At the r2SCAN+D3(BJ) level, MgZn3Se2Te2 in P3m1, #156 shows a static dielectric constant of 9.3.

According to DFT-PBEsol, LaLuCu2O2Se2 in P4mm (remark: doubtful) has a static dielectric constant of 21.2.

According to DFT-r2SCAN, In4Al3P6As in Cm, #8 has a static dielectric constant of 11.4.

At the SOGGA level, Na3TaS4 in P-43m shows a static dielectric constant of 3.1.

According to DFT-PBEsol, LaCuSnS3 in P21/m, #11 ((001)-plane biaxial strain: +2%) has a static dielectric constant of 23.4.

According to DFT-r2SCAN, InAl6N7 in R3m, #160 ([0001] axis strained uniaxially by -0.5%) has a static dielectric constant of 8.6.

Measurements on unstrained TiO2 (phase not stated) find a static permittivity of 104 (ceramic, at 3 GHz). According to DFT-PBEsol, TiO2-II in Pbcn, #60 (shear strain of +3.6% between the [001] and [100] directions) has a static dielectric constant of 70.6.

According to r2SCAN+D3(BJ), CsKBi2O4 in C2, #5 has a static dielectric constant of 14.5.

At the DFT-PBEsol level, Sr6ZrO8 in Fm-3m, #225 ([111] axis strained uniaxially by +1.5%) shows a static dielectric constant of 15.5.

According to DFT-r2SCAN, K2TeO3 in P321, #150 has a static dielectric constant of 6.8.

According to DFT-PBEsol, BaTiN2 in I-42d, #122 (at 10 GPa) has a static dielectric constant of 18.7.

At the DFT-PBEsol level, Li3BrICl in Cc (-1.5% biaxial strain in the (100) plane) shows a static dielectric constant of 5.0.

According to DFT-PBEsol, Rb2AgRhF6 in Fm-3m, #225 (remark: doubtful) has a static dielectric constant of 8.9.

According to DFT-PBEsol, RbMg4P3 in P4/mmm, #123 has a static dielectric constant of 14.8.

According to DFT-PBEsol, Rb2AgAlBr6 in Fm-3m (remark: doubtful) has a static dielectric constant of 12.6.

According to DFT-r2SCAN, ScGa2N3 in Imm2, #44 has a static dielectric constant of 11.1.

At the r2SCAN+D4 level, Rb4CsH5 in R-3m, #166 shows a static dielectric constant of 7.6.

As measured, unstrained CaSiO3 (wollastonite, P-1) has a static permittivity of 6 (at 10 kHz). At the DFT-r2SCAN level, cubic CaSiO3 perovskite ([001] axis strained uniaxially by +1%) shows a static dielectric constant of 20.6.

According to DFT-r2SCAN, RhAl3S6 in R-3 (+0.8% uniaxial strain along [0001]) has a static dielectric constant of 15.6.

At the DFT-r2SCAN level, CsInSe in C2/m, #12 shows a static dielectric constant of 9.2.

According to DFT-PBEsol, Mg2As2S4BrCl in Cm, #8 has a static dielectric constant of 24.2.

According to DFT-PBEsol, NaPtPS4 in I4/mcm (at 1 GPa) has a static dielectric constant of 8.1.

According to DFT-r2SCAN, CaAl2Te4 in P4/nbm (-1% biaxial strain in the (001) plane) has a static dielectric constant of 12.5.

According to DFT-r2SCAN, Si2CN4 in Aea2, #41 ((001)-plane biaxial strain: +1%) has a static dielectric constant of 6.3.

At the DFT (LDA) level, AlSiCN in P3m1, #156 ((0001)-plane biaxial strain: +2.4%) shows a static dielectric constant of 10.3.

At the DFT-r2SCAN level, SrCa4CdSe6 in C2/m, #12 ((010)-plane biaxial strain: -3.6%) shows a static dielectric constant of 15.7.

According to r2SCAN+D4, Fr2KBiH2F4 in I4/mmm, #139 has a static dielectric constant of 21.5.

According to DFT-PBEsol, AuSbO2 in P21/m, #11 has a static dielectric constant of 21.7.

According to DFT-PBEsol, Ag2ScInS4 in I-4, #82 (shear strain of +1.2% between the [001] and [100] directions) has a static dielectric constant of 10.2.

As measured, unstrained Mg2V2O7 (P-1) has a static permittivity of 10.5 (polycrystal, microwave dielectric measurement). According to DFT-r2SCAN, triclinic Mg2V2O7 (ε_biax = -3% in the (010) plane, all other strains zero) has a static dielectric constant of 10.6.

At the DFT-r2SCAN level, Ga2Al3P3As2 in Imm2, #44 (at 1 GPa) shows a static dielectric constant of 10.5.

According to DFT-PBEsol, Cd2MgSeTe2 in Imm2, #44 (remark: doubtful) has a static dielectric constant of 10.2.